First-principles data

HSE06 gives orthorhombic perovskite strontium molybdate(IV) [#74] (ε_biax = +1.6% in the (001) plane) a cell volume per atom of 13 Å^3/atom. In the lab, CaTiO3 (I4/mcm) shows a volume of 11.76 Å³/atom (298 K, diffraction). r²SCAN predicts that tetragonal CaTiO3 [I4/mcm] has a cell volume per atom of 11 Å^3/atom. r²SCAN gives Ca3NiO4 [#167] a cell volume per atom of 13 Å^3/atom. r²SCAN predicts that InGaZnO4 [R3m] has a cell volume per atom of 12 Å^3/atom. PET-OMat-S (machine-learned potential) gives ordered Hf0.5Zr0.5O2 [#115] (ε_biax = -1.2% in the (001) plane) a cell volume per atom of 11 Å^3/atom. PBEsol gives N3Ta2W [#143] (ε_biax = -1.5% in the (0001) plane) a cell volume per atom of 11 Å^3/atom. MACE-MPA-0 (machine-learned potential) predicts that AlInIr2Mg2Ti2 [#115] has a cell volume per atom of 16 Å^3/atom. PET-OMat-S (machine-learned potential) predicts that barium cobalt niobate [#164] has a cell volume per atom of 14 Å^3/atom. r²SCAN predicts that Ba2GaSe4 [P21/c] has a cell volume per atom of 31 Å^3/atom. HSE06 predicts that Ga2NbV2 [#127] has a cell volume per atom of 15 Å^3/atom. PBEsol predicts that CaEuFe4Si4 [#65] (ε_biax = -3% in the (010) plane) has a cell volume per atom of 15 Å^3/atom. Measurements on Ca2CoWO6 (P21/c) find a volume of 11.67 Å³/atom (diffraction). r²SCAN gives Ca2CoWO6 [P21/c] (spins alternating (001) planes) a cell volume per atom of 12 Å^3/atom. r²SCAN gives CaIn2SiO6 [Cc] a cell volume per atom of 13 Å^3/atom. r²SCAN predicts that HfNb3O8 [#47] (uniaxially strained by +1% along [100]) has a cell volume per atom of 12 Å^3/atom. MACE-MPA-0 (machine-learned potential) predicts that Fe17Lu2 [#166] has a cell volume per atom of 13 Å^3/atom. PET-OMAD-S (machine-learned potential) gives Sn4GeTe5 [I4] a cell volume per atom of 30 Å^3/atom. r²SCAN gives Cd4CeLa3Pd8 [#166] a cell volume per atom of 22 Å^3/atom. r²SCAN gives SiW2 [#162] (ε_biax = +2% in the (0001) plane) a cell volume per atom of 18 Å^3/atom. r²SCAN+SOC gives Si6V2W [#21] (uniaxially strained by +2% along [001]) a cell volume per atom of 13 Å^3/atom. vdW-DF3-opt2 gives BaC5LaTi2 [#123] a cell volume per atom of 16 Å^3/atom. SOGGA gives Ge5Ni2Pt3Ti5 [#5] (pressurized to 5 GPa) a cell volume per atom of 16 Å^3/atom. HSE06 gives Co2Mo3NiSi3 [#156] a cell volume per atom of 14 Å^3/atom. MACE-MPA-0+D3(BJ) (machine-learned potential) predicts that wurtz-stannite Ag2GeHgS4 has a cell volume per atom of 23 Å^3/atom. SevenNet-l3i5 (machine-learned potential) predicts that Ag4SnSiS2Te4 [Cm] (+3.6% uniaxial strain along [010]) (remark: doubtful: it relaxed to a cell whose proportions differ from the given one's by over 8%) has a cell volume per atom of 29 Å^3/atom.